First-principles data

[PET-MAD-S 1.6+D3(BJ) (machine-learned potential)] Mo2Se3Te (#44), +1.5% (010) biaxial strain: volume = 22.4 Å³ per atom
[Stillinger-Weber (force field)] wurtzite ZnTe (P63mc), +1% biaxial strain in the (0001) plane, other dimensions held: energy relative to the unstrained cell = 2.081 meV/atom, mean in-plane stress, positive in tension = 1.169 GPa
[non-SCC DFTB+LJ (tight binding)] molybdenum disulphide, 2D sheet, +1% uniaxial strain along the shortest lattice vector, other dimensions fixed: hole mass (harmonic mean over directions) = 0.663 m_e, energy relative to the unstrained cell = 1.500 meV/atom, uniaxial stress, positive in tension = 1.543 N/m
[PBE+D3(BJ)] BiSb3Se3Te3, 2D sheet, uniaxial strain εyy = +1%, y in-plane and ⊥ shortest lattice vector (remark: doubtful): ionization potential = 5.66 eV
[PBE+D3(BJ)] NbW2VS8 (#156), +2.25% biaxial strain in (0001), no Poisson relaxation: largest spin moment on one atom = 0.819 μB, energy relative to the unstrained cell = 13.98 meV/atom, mean in-plane stress, positive in tension = 5.648 GPa
[vdW-DF-cx] In2PSb (#160), uniaxial strain ∥ [0001]: -1.5%: density of states within about 0.2 eV of the Fermi level = 0.047 states/eV per atom, energy relative to the unstrained cell = 1.661 meV/atom, uniaxial stress, positive in tension = -1.168 GPa
[LDA] GeSi3O8 (#160): calculated smallest direct gap = 4.916 eV
[PBEsol] AlInPAs (#160), +2% (0001) biaxial strain: strain normal to the (0001) plane = -1.124 %
[PBEsol] SnGe3S4 (Cmmm) (remark: doubtful: it includes the strain energy of another functional's geometry): formation energy = -0.31 eV per atom
[GFN1-xTB (tight binding)] Mo3NbS8 (#187) (remark: doubtful: it relaxed to a cell whose proportions differ from the given one's by over 8%): volume = 17.4 Å³ per atom
[PBEsol] GeSi3C4 (#156): density = 3.938 g/cm³, mean distance to the nearest neighbour = 1.898 Å, lattice constant a = 3.124 Å, lattice constant c = 10.23 Å, mean distance from the Ge site to its 4 nearest neighbours = 1.953 Å
[r2SCAN+rVV10] half-Heusler BiNiY, -1.5% (001) biaxial strain (remark: without LO-TO splitting): highest zone-center phonon frequency = 196 cm⁻¹
[PBEsol] Ba2LiOsO6 (Fm-3m), +1.5% biaxial strain in the (111) plane (remark: doubtful: the smearing may have much effect on the result): net magnetic moment = 0.00 μB per atom
[mBJ] perovskite magnesium metagermanate, uniaxial strain ∥ [001]: -3%: mean electron effective mass = 0.46 electron masses
[PBEsol] Nb2TiHfN4 (#25), -0.75% (001) biaxial strain: lattice constant a = 3.058 Å, lattice constant b = 4.339 Å, lattice constant c = 6.241 Å, density = 9.387 g/cm³, mean distance to the nearest neighbour = 2.152 Å, shortest distance from Nb to its first shell of neighbours = 2.171 Å
[PET-MAD-S 1.6+D3(BJ) (machine-learned potential)] AlGaAsSb (#160): lowest optical phonon at the zone centre (negative if imaginary) = 58.40 cm⁻¹
[PET-OMat-S (machine-learned potential)] Sn5HfO6 (#174): lowest optical phonon at the zone centre (negative if imaginary) = -56.11 cm⁻¹
[r2SCAN] Mo3Nb3C4 (#99), -1.6% (001) biaxial strain: strain normal to the (001) plane = 1.026 %
[PBEsol] Zn6SeS2Te3 (#157), +0.8% (0001) biaxial strain: lattice constant a = 7.102 Å, lattice constant c = 6.659 Å, density = 5.242 g/cm³, mean distance to the nearest neighbour = 2.426 Å, shortest distance from Zn to its first shell of neighbours = 2.319 Å, longest distance from Zn to its first shell of neighbours = 2.630 Å
[PBE] Ti2ZrHfO8 (#21), -1% (100) biaxial strain (remark: doubtful): hole mass (harmonic mean over directions) = 2.601 m_e
[HSE06] CdZnP2S6, 2D sheet, +2% in-plane biaxial strain: electron affinity = 4.04 eV
[PBE] ScSi2TaO8 (#119), uniaxial strain ∥ [001]: -1%: lattice constant a = 6.576 Å, lattice constant c = 5.912 Å, density = 5.327 g/cm³, mean distance to the nearest neighbour = 1.718 Å, shortest distance from Si to its first shell of neighbours = 1.642 Å, longest distance from Si to its first shell of neighbours = 1.644 Å
[PBE+rVV10L] WMo2VS8 (Imm2): calculated band gap = 0.00 eV
[vdW-DF-C09] Au2InScF6 (Fm-3m) (remark: doubtful: it includes the strain energy of another functional's geometry): formation energy = -2.14 eV per atom
[SCAN] Na2Si2Se5 (#63), -0.75% (100) biaxial strain: calculated band gap = 2.85 eV
[PBE] SnZn3S2Se2, sheet (remark: doubtful): electron affinity = 4.20 eV
[LDA] Ga2Ag2Se3Te (#156): volume = 22.6 Å³ per atom
[rVV10] MoWSTe3 (#156): volume = 24.3 Å³ per atom
[r2SCAN+D4] AlInSe3 (#8) (remark: doubtful): hole mass (harmonic mean over directions) = 0.590 m_e
[LDA] selenium disulfide (#5), -2% (010) biaxial strain: volume = 20.9 Å³ per atom
[PBE+D3(BJ)] rock-salt AgCl (Fm-3m), +1.6% biaxial strain in the (111) plane: volume = 21.3 Å³ per atom [experiment: unstrained AgCl (Fm-3m): volume 21.33 Å³/atom (diffraction)]
[PBEsol] TiHfN2 (#123), pressurized to 6 GPa: volume = 10.2 Å³ per atom